DFT results

r2SCAN gives trigonal caesium hexafluoroplatinate(IV) (Cs₂PtF₆) in P3̄m1 a G of 12 GPa and a modulus of elasticity in tension of 31 GPa.
r2SCAN predicts that rhombohedral Tl₂SrAs₂O₇ in R3̄m has a formation enthalpy of -1.6 eV per atom.
r2SCAN+rVV10 predicts that trigonal ScTi₃Se₆S₂ in P3̄m1 has a formation enthalpy of -1.4 eV per atom.
r2SCAN+rVV10 predicts that Hg3CdO4 in R-3m has a magnetic moment of 0.0 μB/atom.
r2SCAN+rVV10 predicts that monoclinic Ag₂Ta₂Se₅ in P2₁/m has an average volume per atom of 22 Å³/atom.
r2SCAN+rVV10 predicts that orthorhombic Mn₃CoSb₅ in Cmc2₁ has a density of 7.46 g/cm^3, a ΔE vs. competing phases of 77 meV per atom, a cohesive energy of the solid of 3.39 eV per atom and a density of states at the Fermi level of 0.40 per eV per atom.
r2SCAN+U predicts that NiFe2O4 in C2/m has a compression modulus of 192 GPa. Experiment gives NiFe2O4 (Fd-3m) a bulk modulus of 198.2 GPa (single crystal, from measured single-crystal elastic constants).
r2SCAN+rVV10 gives Ca3C3Te in Cmcm a formation enthalpy of -0.6 eV per atom.
r2SCAN predicts that the (101) surface of Co2Si in I4/mcm has an E_vac − EF of 4.6 eV.
r2SCAN gives the (100) surface of Ta3Te in Cmcm an E_vac − EF of 4.8 eV.
r2SCAN+rVV10 predicts that tetragonal Ba₂OTe in P4/nmm has a G of 18 GPa and a modulus of elasticity in tension of 47 GPa.
r2SCAN+rVV10 gives tetragonal Hg₃BeSe₄(001) in I4̄2m an IP of 5.5 eV.
r2SCAN+U gives monoclinic Ni₂IrO₅ in P2₁/c (remark: the magnetic order is undecided) a maximum local magnetic moment of 1.32 μB, a magnetization of 0.00 T, an absolute value of the spin polarization at EF of 0.00 % and an energy by which FM order is favored over the best competing order of -2 meV per magnetic atom.
r2SCAN+U gives alpha-manganous sulfate a G of 37 GPa and a modulus of elasticity in tension of 94 GPa.
r2SCAN predicts that hexagonal elemental tin (Sn) in P6₁22 (spin polarization neglected) has a density of 5.17 g/cm^3 and a cohesive energy of the solid of 3.22 eV per atom. In the lab, Sn (I41/amd) shows a cohesive energy of 301.2 kJ/mol (sublimation enthalpy at 298 K). In the lab, Sn (white, I41/amd) shows a density of 7.304 g/cm³ (293.15 K).
r2SCAN gives monoclinic Sm₄AsS₃ in C2/m (remark: 4f levels left out) a computed Eg of 0.0 eV.
r2SCAN+rVV10 predicts that trigonal ScCoNi₃As₄ in P3m1 has a formation enthalpy of -0.4 eV per atom.
r2SCAN predicts that hexagonal LiSrP in P6₃/mmc has a formation enthalpy of -1.2 eV per atom.
r2SCAN gives Be11CN6 in R3 a G of 201 GPa and a modulus of elasticity in tension of 461 GPa.
r2SCAN+DMFT at 600 K with a fixed double counting predicts that 1T-moly disulfide has a spectral weight on magnetic ions normalised to the total at the poorer edge of the DMFT energy gap, assigned 0 if there is no gap or a broad band sets it of 0.00 %.
r2SCAN+rVV10 predicts that monoclinic ZrRu₂O₇ in P2₁/c has a formation enthalpy of -1.9 eV per atom.
r2SCAN gives trigonal HfTi₈PbSi₂C₆ in P3̄m1 a G of 112.4 GPa and a modulus of elasticity in tension of 278 GPa.
r2SCAN gives tetragonal Ta₂RuAu in P4/mmm an average volume per atom of 17 Å³/atom.
r2SCAN+rVV10 predicts that trigonal PtWSe₃ in P312 has a density of 9.80 g/cm^3, a ΔE vs. competing phases of 47 meV per atom, a cohesive energy of the solid of 5.00 eV per atom and a density of states at the Fermi level of 0.22 per eV per atom.
the learned potential PET-MAD, at its own relaxed structure and not DFT's predicts that monoclinic Cu₂Hg₂O₅ in C2 has a MLIP-relaxed volume of 12.22 Å³/atom, a formation energy from a machine learning potential at its own optimized geometries of -0.386 eV per atom and a MLIP energy above competing phases (MLIP-relaxed structures) of 151 meV per atom.
r2SCAN predicts that rhombohedral W₄Tc(011̄2) in R3̄m has an E_vac − EF of 4.2 eV.
r2SCAN+U+rVV10 gives BiCoMn2O6 in Pca21 an average volume per atom of 11 Å³/atom.
r2SCAN+rVV10 gives tetragonal Li₂BeGeO₄ in I4̄ a G of 65 GPa and a modulus of elasticity in tension of 163 GPa.
r2SCAN predicts that trigonal ordered FeSn₀.₅Ge₀.₅ in P3̄m1 (remark: the magnetic order is undecided) has a magnetic moment of 0.8 μB/atom.
r2SCAN+rVV10 predicts that hexagonal Mo₃CoP₄ in P6₃/mmc has an average volume per atom of 14 Å³/atom.
r2SCAN gives rhombohedral Gd₇Ni₄Sb₇ in R3 (remark: the magnetic order is undecided) a maximum local magnetic moment of 7.06 μB, a magnetization of 0.00 T, an absolute value of the spin polarization at EF of 0.00 % and an energy by which FM order is favored over the best competing order of -6 meV per magnetic atom.
r2SCAN predicts that cubic ZrCuIn in F4̄3m has a compression modulus of 110 GPa.